Computed values

trigonal HfAu2S3 (space group P-3m1, No. 164) / r²SCAN+rVV10 / calculated electronic band gap: 0.0 eV
hexagonal CaSO4 (space group P-6, No. 174) / DD-r²SCANH / calculated electronic band gap: 6.8 eV
rhombohedral Mg2BiSe3F (space group R-3, No. 148) / r²SCAN+rVV10 / calculated electronic band gap: 1.5 eV
rhombohedral W3RhScO12 (space group R-3, No. 148), start: HSE06 / GW (G0W0 from HSE06) / calculated electronic band gap: 4.8 eV
orthorhombic Al2MgSiN4 (space group Pmn21, No. 31) / HSE06 / calculated electronic band gap: 5.7 eV
monoclinic TaO2 (space group P21/c, No. 14) / r²SCAN / calculated electronic band gap: 0.3 eV; vs lab value: TaO2 (P42/mnm): band gap = 0.3 eV (film, spectroscopic ellipsometry)
PrZn3WN5 (space group P21) / r²SCAN (remark: 4f levels left out) / calculated electronic band gap: 1.6 eV
tetragonal Ga2FeCuTl2Te6 (space group P-4m2, No. 115) / r²SCAN+rVV10 / calculated electronic band gap: 0.1 eV